SevenNet-l3i5 (machine-learned potential) predicts that B2 ruthenium monoaluminide has a polycrystalline P-wave velocity of 6.129 km s⁻¹, a transverse elastic wave velocity in the polycrystal of 2.871 km s⁻¹ and an elastic Debye temperature θD of 403.4 K.
SevenNet-l3i5 (machine-learned potential) gives YCu2Lu (space group Fm-3m) a polycrystalline P-wave velocity of 3.643 km s⁻¹, a transverse elastic wave velocity in the polycrystal of 1.769 km s⁻¹ and an elastic Debye temperature θD of 217.2 K.
r²SCAN gives Ba2PbSnO6 (space group Fm-3m) (remark: doubtful) a polycrystalline P-wave velocity of 5.533 km s⁻¹, a transverse elastic wave velocity in the polycrystal of 3.300 km s⁻¹ and an elastic Debye temperature θD of 441.6 K.
PBE predicts that LiPbH3 (space group Pm-3m) (in the LiBaH3 lattice) has a polycrystalline P-wave velocity of 3.140 km s⁻¹, a transverse elastic wave velocity in the polycrystal of 1.995 km s⁻¹ and an elastic Debye temperature θD of 277.1 K.
In experiments on WO3 (phase not stated), the Debye temperature is 380 K (1 to 55 K, calorimetric, heat capacity). PET-MAD-S 1.6 (machine-learned potential) gives WO3 (space group Pm-3m) a polycrystalline P-wave velocity of 7.337 km s⁻¹, a transverse elastic wave velocity in the polycrystal of 4.099 km s⁻¹ and an elastic Debye temperature θD of 568.2 K.
In experiments on TiO2 (phase not stated), the Debye temperature is 758 K (approximate). In experiments on TiO2 (rutile, P42/mnm), the longitudinal speed of sound is 9.21 km/s (isotropic polycrystalline average) and the transverse speed of sound is 5.138 km/s (single crystal, 298 K, Hill average from single-crystal constants, ultrasonic pulse). SevenNet-0 (machine-learned potential) gives pyrite-type titanium(IV) oxide a polycrystalline P-wave velocity of 8.945 km s⁻¹, a transverse elastic wave velocity in the polycrystal of 4.661 km s⁻¹ and an elastic Debye temperature θD of 728.5 K.
In experiments on As (rhombohedral, R-3m), the Debye temperature is 285 K. SevenNet-l3i5 (machine-learned potential) gives simple cubic arsenic a polycrystalline P-wave velocity of 4.792 km s⁻¹, a transverse elastic wave velocity in the polycrystal of 2.666 km s⁻¹ and an elastic Debye temperature θD of 324.1 K.
SevenNet-l3i5 (machine-learned potential) gives VZn3 (space group Pm-3m) a polycrystalline P-wave velocity of 5.106 km s⁻¹, a transverse elastic wave velocity in the polycrystal of 2.459 km s⁻¹ and an elastic Debye temperature θD of 340.9 K.
PET-MAD-S 1.6 (machine-learned potential) gives L21 TaRu2Al a polycrystalline P-wave velocity of 5.687 km s⁻¹, a transverse elastic wave velocity in the polycrystal of 3.207 km s⁻¹ and an elastic Debye temperature θD of 435.3 K.
SevenNet-0 (machine-learned potential) predicts that rock-salt GeSe (space group Fm-3m) has a polycrystalline P-wave velocity of 4.605 km s⁻¹, a transverse elastic wave velocity in the polycrystal of 2.688 km s⁻¹ and an elastic Debye temperature θD of 311.4 K.
In the lab, LaN (Fm-3m) shows a Debye temperature of 300 K (B1, calorimetric, computed per mole of metal atoms only, low-temperature specific heat). PW91 gives rocksalt lanthanum mononitride a polycrystalline P-wave velocity of 5.692 km s⁻¹, a transverse elastic wave velocity in the polycrystal of 3.259 km s⁻¹ and an elastic Debye temperature θD of 404.8 K.
PET-OMat-S+D3(BJ) (machine-learned potential) gives CaTe2 (space group Pa-3) a polycrystalline P-wave velocity of 3.162 km s⁻¹, a transverse elastic wave velocity in the polycrystal of 1.460 km s⁻¹ and an elastic Debye temperature θD of 150.1 K.
In the lab, BaTiO3 (P4mm) shows a longitudinal speed of sound of 5.5 km/s (sample density 5.6 g/cm3) and a transverse speed of sound of 3160 m/s (298 K, poled ceramic, constant D). PET-OMat-S (machine-learned potential) gives cubic barium titanium oxide (space group Pm-3m) a polycrystalline P-wave velocity of 7.114 km s⁻¹, a transverse elastic wave velocity in the polycrystal of 4.198 km s⁻¹ and an elastic Debye temperature θD of 587.1 K.
MACE-MPA-0+D3(BJ) (machine-learned potential) predicts that Sr2HfGeO6 (space group Fm-3m) has a polycrystalline P-wave velocity of 6.699 km s⁻¹, a transverse elastic wave velocity in the polycrystal of 3.882 km s⁻¹ and an elastic Debye temperature θD of 554.4 K.
EAM (force field) predicts that L12 PdPt3 has a polycrystalline P-wave velocity of 4.378 km s⁻¹, a transverse elastic wave velocity in the polycrystal of 1.824 km s⁻¹ and an elastic Debye temperature θD of 249.6 K.
Experiment gives TiCo (Pm-3m) a Debye temperature of 400 K (from elastic constants, quoted from Siethoff). PET-OMat-S (machine-learned potential) predicts that CsCl-type TiCo has a polycrystalline P-wave velocity of 5.859 km s⁻¹, a transverse elastic wave velocity in the polycrystal of 3.041 km s⁻¹ and an elastic Debye temperature θD of 427.9 K.